{"compound": "Tl2YLuTe3S", "space_group": "Pm", "method": "DFT-r2SCAN", "remark": "without LO-TO splitting", "highest optical phonon frequency at Γ [cm⁻¹]": 227}
{"compound": "CdTe5", "space_group": "P2/m", "system": "on the lattice of MnTe5", "method": "PBEsol+SOC", "DOS within ~0.4 eV of E_F [states/eV per atom]": 0.464}
{"compound": "YHBr2", "space_group": "P63/mmc", "method": "DFT (LDA)", "atomic volume [Å³ per atom]": 20.7}
{"compound": "Ga7P2As3Sb2", "space_group": "R3m", "method": "GFN1-xTB (tight binding)", "atomic volume [Å³ per atom]": 24.9}
{"compound": "Cu2PtPd5", "space_group": "I4/mmm", "method": "DFT-HSE06", "formation energy per atom [eV atom⁻¹]": -0.10}
{"compound": "Au2YSi2", "space_group": "I4/mmm", "method": "DFT-PBEsol", "atomic volume [Å³ per atom]": 18.0}
{"compound": "PdRhBa2", "space_group": "R3m", "system": "+2.25% uniaxial strain along [1-100], other dimensions held", "method": "DFT-r2SCAN", "DOS within ~0.2 eV of E_F [states/eV per atom]": 0.572, "average Fermi velocity [10⁵ m/s]": 2.931, "energy relative to the unstrained structure [meV per atom]": 3.952, "uniaxial stress (tension positive) [GPa]": 1.425}
{"compound": "B3N2As", "space_group": "P3m1", "system": "on the lattice of B3N2P", "method": "SCAN", "DOS within ~0.2 eV of E_F [states/eV per atom]": 0.076}
{"compound": "YSc3C2Se2", "space_group": "P3m1", "method": "DFT-PBEsol", "crystallographic density D_x [g cm⁻³]": 5.016, "mean nearest-neighbour (NN) spacing [Å]": 2.466, "lattice constant a [Å]": 3.531, "cell length c [Å]": 12.44, "average Se-site bond length (6 nearest neighbors) [Å]": 2.773}
{"compound": "Ru7Ti", "space_group": "P-6m2", "method": "DFT-HSE06", "DOS within ~0.2 eV of E_F [states/eV per atom]": 0.734}
{"compound": "In2CuAgTe4", "space_group": "I-4", "system": "at 4 GPa", "method": "OFR2", "calculated minimum direct band gap [eV]": 0.474}
{"compound": "SnCd5S4Se2", "space_group": "P-3m1", "method": "PET-OMAD-S (machine-learned potential)", "frequency of the lowest Γ-point optical mode (negative values denote imaginary frequencies) [cm⁻¹]": 37.50}
{"compound": "ordered Mg0.4Cd0.2Zn0.4Se", "space_group": "R3m", "system": "+1.5% biaxial strain in the (0001) plane", "method": "DFT-r2SCAN", "lattice constant a [Å]": 4.206, "cell length c [Å]": 50.51, "crystallographic density D_x [g cm⁻³]": 4.420, "mean nearest-neighbour (NN) spacing [Å]": 2.526, "minimum first-shell distance around Se [Å]": 2.452, "longest Se–neighbour distance in the first coordination sphere [Å]": 2.648}
{"compound": "InRbO2", "space_group": "R-3m", "method": "DFT-PBEsol", "remark": "doubtful", "direction-averaged hole mass m_h (harmonic mean) [m_0]": 1.315}
{"compound": "ZnGa2SnN4", "space_group": "Pmm2", "method": "LDA+U", "atomic volume [Å³ per atom]": 12.0}
{"compound": "Mg3ZnO4", "space_group": "P-43m", "method": "WC", "calculated energy band gap [eV]": 2.62}
{"compound": "Al4GaP2N3", "space_group": "C2", "method": "LMBJ", "conduction-band effective mass [m_0]": 0.38}
{"compound": "In2TiF6", "space_group": "C2/m", "system": "+1.5% shear strain between [001] and [010]", "method": "DFT-PBEsol", "frequency of the lowest Γ-point optical mode (negative values denote imaginary frequencies) [cm⁻¹]": 31.41, "average high-frequency dielectric constant": 4.008, "orientationally averaged refractive index in the long-wavelength limit": 2.002}
{"compound": "OsTi3", "space_group": "Immm", "method": "DFT-HSE06", "DOS within ~0.2 eV of E_F [states/eV per atom]": 0.766, "average Fermi velocity [10⁵ m/s]": 3.099}
{"compound": "GaN", "space_group": "R3m", "expt.": "GaN (wurtzite, P63mc): band gap = 3.39 eV (298 K)", "method": "vdW-DF-C09", "calculated energy band gap [eV]": 1.85}
{"compound": "CdBaSe2O6", "space_group": "R-3", "method": "DFT-HSE06", "remark": "without LO-TO splitting", "highest optical phonon frequency at Γ [cm⁻¹]": 826}
{"compound": "TaNS", "space_group": "R-3m", "method": "DFT (LDA)", "remark": "doubtful: it includes the strain energy of another functional's geometry", "formation energy per atom [eV atom⁻¹]": -1.30}
{"compound": "ZnRhMg", "space_group": "Imma", "method": "mBEEF", "formation energy per atom [eV atom⁻¹]": -0.48}
{"compound": "Au", "space_group": "Im-3m", "expt.": "Au (Fm-3m): volume = 16.88 Å³/atom (293 K, diffraction)", "method": "vdW-DF3-opt2", "atomic volume [Å³ per atom]": 17.6}